First-principles data

Task: estimate the DFT (r2SCAN) result for KAuF4 in I4/mcm.
Answer: average volume per atom 17.0 Å³/atom
Experiment gives KAuF4 (I4/mcm) a volume of 17.01 Å³/atom (diffraction).

Q: What does DFT (r2SCAN) give for Hf2TcCo in Fm-3m?
A: The average volume per atom is 16.4 Å³/atom.

Task: estimate the r²SCAN+U+rVV10 result for güggenite (MgCu$_{2}$O$_{3}$).
Answer: average volume per atom 9.8 Å³/atom
As measured, it has a volume of 9.94 Å³/atom (diffraction).

Task: estimate the r²SCAN+rVV10 result for orthorhombic MnBaGeS$_{4}$ in Fdd2, no. 43.
Answer: average volume per atom 25.7 Å³/atom

Task: estimate the DFT (r2SCAN) result for PrCrB4 in Pbam.
Answer: average volume per atom 10.7 Å³/atom

Task: estimate the DFT (r2SCAN) result for orthorhombic sodium germanate in Cmc2$_{1}$, no. 36.
Answer: average volume per atom 13.7 Å³/atom
When Na2GeO3 (Cmc21) is measured, the volume is 13.83 Å³/atom (diffraction).

Q: What does r²SCAN+U give for monoclinic MoLaO$_{4}$ in C2/c, no. 15?
A: The average volume per atom is 13.8 Å³/atom.

Q: What does DFT (r2SCAN) give for tetragonal RuMn$_{4}$Ta$_{5}$ in P4/mmm, no. 123?
A: The average volume per atom is 14.4 Å³/atom.

Task: estimate the r²SCAN0 result for K2NiF4-type strontium orthotitanate.
Answer: average volume per atom 13.4 Å³/atom
When Sr2TiO4 (I4/mmm) is measured, the volume is 13.58 Å³/atom (diffraction).

Q: What does DFT (r2SCAN) give for monoclinic Sr$_{3}$GeBr$_{2}$ in C2/m, no. 12?
A: The average volume per atom is 34.5 Å³/atom.

Task: estimate the DFT (r2SCAN) result for orthorhombic Co$_{3}$FeMn$_{4}$ in Immm, no. 71.
Answer: average volume per atom 12.1 Å³/atom

Task: estimate the DFT (r2SCAN) result for tetragonal TaSc$_{4}$N$_{5}$ in I4/m, no. 87.
Answer: average volume per atom 11.1 Å³/atom

Task: estimate the DFT (r2SCAN) result for cubic strontium nitride in Ia-3, no. 206.
Answer: average volume per atom 23.0 Å³/atom

Task: estimate the DFT (r2SCAN) result for NaLiCdO2 in P3m1.
Answer: average volume per atom 12.3 Å³/atom

Task: estimate the DFT (r2SCAN) result for tetragonal Zn$_{2}$SeS in I-42d, no. 122.
Answer: average volume per atom 21.1 Å³/atom

Q: What does r²SCAN+U give for rhombohedral manganese metastannate in R3c, no. 161?
A: The average volume per atom is 11.8 Å³/atom.
As measured, MnSnO3 (R-3) has a volume of 12.02 Å³/atom (diffraction).

Task: estimate the DFT (r2SCAN) result for monoclinic Sr$_{2}$P$_{2}$Se$_{6}$ in P2$_{1}$/c, no. 14.
Answer: average volume per atom 27.4 Å³/atom
In the lab, it shows a volume of 26.68 Å³/atom (diffraction).

Task: estimate the DFT (r2SCAN) result for CuPt-ordered AlGaAs$_{2}$.
Answer: average volume per atom 22.8 Å³/atom

Task: estimate the r²SCAN+U result for CdCrO(PO4) in C2/c.
Answer: average volume per atom 11.2 Å³/atom

Task: estimate the DFT (r2SCAN) result for tetragonal Ru$_{2}$Mg$_{2}$O$_{7}$ in I4$_{1}$22, no. 98.
Answer: average volume per atom 11.1 Å³/atom

Task: estimate the DFT (r2SCAN) result for C15 ScIr2 in Fd-3m.
Answer: average volume per atom 16.6 Å³/atom
In the lab, it shows a volume of 16.53 Å³/atom (diffraction).

Q: What does DFT (r2SCAN) give for CuAl2-type NiZr$_{2}$?
A: The average volume per atom is 18.3 Å³/atom.
Experiment gives it a volume of 18.32 Å³/atom (diffraction).

Q: What does DFT (r2SCAN) give for La3Ge2Si2 in C2/m?
A: The average volume per atom is 25.1 Å³/atom.

Q: What does DFT (r2SCAN) give for tetragonal SnMgLi$_{2}$S$_{4}$ in I-4, no. 82?
A: The average volume per atom is 22.3 Å³/atom.